Calculated properties

crystal	symmetry	system	method	remark	result	measured
ordered Ta0.5Nb0.5Si	Immm	-	r2SCAN meta-GGA	-	volume 16 Å^3/atom	-
wurtzite cadmium(II) telluride	-	-	r2SCAN meta-GGA	-	elastic stiffness coefficient c13 26.73 GPa; elastic stiffness coefficient c33 70.69 GPa; elastic stiffness coefficient c44 11.87 GPa; Hill-averaged Poisson ratio 0.344; polycrystalline longitudinal elastic wave velocity vl 3.228 km/s; transverse sound velocity vt of the polycrystalline aggregate 1.573 km/s	CdTe (zincblende, F-43m): Poisson's ratio 0.41, longitudinal speed of sound 3.35 km/s, transverse speed of sound 1.7 km/s (300 K)
hexagonal close-packed vanadium metal	-	-	DFT-LDA	-	volume 13 Å^3/atom	V (Im-3m): volume 13.85 Å³/atom (diffraction)
Hf3Si3N8	C2	-	HSE06@PBE	-	computed VBM–CBM gap 3.1 eV	-
ordered In0.5Ga0.5P0.5As0.5	R3m	+1% biaxial strain in the (0001) plane	PET-OMat-S (machine-learned potential)	-	volume 26 Å^3/atom	-
Zn4SnSiO8	I-4	-0.5% biaxial strain in the (110) plane	DFT (PBEsol)	-	volume 12 Å^3/atom	-
CaGeH2O4	I-42d	-	r2SCAN meta-GGA	-	computed smallest direct gap 5.026 eV	-
omega-tungsten diboride	-	-	LDA (VWN)	-	density of electronic states g(E) within roughly 0.4 eV on either side of the Fermi level 0.270 states/eV per atom	-
delta-AlHO2	Pmn2_1	-	B3LYP	-	computed VBM–CBM gap 8.5 eV	-
HfO4Sn	I4_1/a	on the lattice of SnGeO4	GW (G0W0@PBE)	-	computed smallest direct gap 5.280 eV	-
CoFeNi	I4mm	+1% biaxial strain in the (100) plane	DFT (PBEsol)	-	net magnetization 1.6 μB per atom	unstrained Fe0.3333Co0.3333Ni0.3333 (alloy, Fm-3m): saturation moment per atom 1.7 μB (5 K, SQUID magnetometry)
BaO6PbSn2	Pmm2	-	r2SCAN meta-GGA	doubtful: it includes the strain energy of another functional's geometry	formation energy per atom -2.0 eV per atom	-